Simulation summary

When 2H-LiNbS2 (space group P63/mmc) is calculated with r2SCAN+rVV10, the ΔHf is -1.52 eV atom⁻¹.
When monoclinic Li5Al10Nb3V2N20 (space group P21) is calculated with DFT (r2SCAN), the elastic shear modulus is 79 GPa and the Young's modulus E is 200 GPa.
We ran DFT (r2SCAN) on the (211) surface plane of orthorhombic SrCaSn2O6 (space group Pmc21) and found that its E_surf is 1.44 J/m².
We ran a photodiode's simulation (drift-diffusion, with HSE06's gap and AMSET on r2SCAN's bands) on CdGaAsS (space group I212121) and found that its photodiode 3 dB bandwidth is 53.32 GHz, its bandwidth-efficiency product is 50.85 GHz, its photocurrent density at saturation is 8237.7 A/cm² and its quantum efficiency under 530 nm illumination is 95 %.
When hexagonal MoO3 (molybdic anhydride) (space group P63) is calculated with hybrid DFT (HSE06), the ΔHf is -1.80 eV atom⁻¹. As measured, MoO3 (Pnma) has a formation enthalpy of -180 kcal/mol, or -1.95 eV/atom.
We ran rev-vdW-DF2 on monoclinic TaS2 (tantalum disulphide) (space group P21/m) and found that its volume is 19.3 Å³ per atom. When TaS2 (Fmm2) is measured, the volume is 35.06 Å³/atom (diffraction).
We ran DFT (r2SCAN) on orthorhombic Mo3CH2 (space group Immm) and found that its elastic shear modulus is 172 GPa and its Young's modulus E is 429 GPa.
When hexagonal Ba3Ni2 (space group P-6m2) is calculated with DFT (r2SCAN), the maximum local magnetic moment is 0.44 Bohr magnetons, the volume magnetization μ0M is 0.08 T, the spin polarization ratio at the Fermi energy (absolute value) is 21 % and the min(E_non-FM) − EFM is 15 meV per magnetic atom.
When inverse perovskite Sr3GeO (space group Pnma) is calculated with hybrid DFT (HSE06), the calculated electronic band gap is 0.73 eV.
We ran DFT (r2SCAN) on trigonal Ti2TaS6 (space group P-31m) and found that its elastic shear modulus is 25 GPa and its Young's modulus E is 59 GPa.
We ran DFT-PBEsol on cubic Sr2AlRhO6 (space group Fm-3m) (remark: the magnetic order is undecided) and found that its magnetization M is 0.00 μB/atom.
We ran r2SCAN+rVV10 on trigonal KAu8Ga14 (space group P-3m1) and found that its volume is 20.0 Å³ per atom.
We ran hybrid DFT (HSE06) on orthorhombic BNH (space group Cmcm) and found that its calculated electronic band gap is 5.26 eV.
We ran r2SCAN+rVV10 on trigonal Rb4Pd (space group P-3m1) and found that its volume is 75.5 Å³ per atom.
We ran DFT (r2SCAN) on the (11-1) surface plane of monoclinic YMg3Sb5Se6S6 (space group Cm) and found that its E_surf is 0.28 J/m².
We ran r2SCAN+rVV10 on tetragonal Ba2InVO6 (space group P4mm) and found that its elastic shear modulus is 79 GPa and its Young's modulus E is 199 GPa.
We ran r2SCAN+D4 on monoclinic ThZrTe6 (space group Pm) and found that its ΔHf is -0.95 eV atom⁻¹.
We ran r2SCAN with the coupling to phonons on orthorhombic ZrTi3N4 (space group Cmmm) (spin-orbit: if heavy) and found that its r2SCAN electronic specific heat coefficient γ, including any spin-orbit correction is 14.01 mJ/(mol K²).
We ran AMSET (r2SCAN's bands fitted to HSE06's, without spin-orbit coupling) on titanium(IV) oxide(B) (temperature: 300, bands: hse06, carriers: holes, doping: 19) and found that its AMSET-calculated hole mobility μh at 300 K is 9 cm² V⁻¹ s⁻¹, its AMSET hole mobility along the second-best axis at 300 K is 7 cm² V⁻¹ s⁻¹, its relative contribution of polar optical phonons to hole scattering in the pure crystal at 300 K is 78 %, its polar optical phonon scattering rate of holes in the pure crystal at 300 K is 32.2 per ps, its AMSET-calculated mobility at 300 K for a hole concentration of 10¹⁹ cm⁻³ is 7 cm² V⁻¹ s⁻¹ and its σ (p = 10¹⁹ cm⁻³, 300 K, AMSET) is 12 S/cm.
When trigonal TmMgAgAs2 (space group P3m1) is calculated with r2SCAN+rVV10, the volume is 21.3 Å³ per atom.
When BaMg4SnBi2 (space group R-3m) is calculated with PBE0, the ΔHf is -0.59 eV atom⁻¹.
We ran AMSET without the carriers' screening of phonons (r2SCAN's bands fitted to HSE06's, with spin-orbit coupling) on In2Te3S2 (space group C2/m) (temperature: 300, bands: hse06, carriers: electrons, doping: 19) and found that its AMSET electron drift mobility at T = 300 K is 192 cm² V⁻¹ s⁻¹, its second-best-axis μn at 300 K computed with AMSET is 166 cm² V⁻¹ s⁻¹, its relative contribution of polar optical phonons to electron scattering in the pure crystal at 300 K is 98 %, its intrinsic electron–polar-phonon scattering rate at 300 K is 43.6 per ps, its electron drift mobility μ computed using AMSET at a carrier density of 10¹⁹ cm⁻³ and 300 K is 132 cm² V⁻¹ s⁻¹ and its electrical conductivity σ calculated with AMSET for 10¹⁹ cm⁻³ electron doping at 300 K is 212 S/cm.
We ran DFT (r2SCAN) on orthorhombic IrPTe (space group Pca21) (temperature: 300) and found that its c-axis κ_lat at 300 K from first-principles Boltzmann transport (r²SCAN) is 34.70 W/m·K.
We ran r2SCAN+rVV10 on In2GeTe (space group I-42d) and found that its magnetization M is 0.00 μB/atom.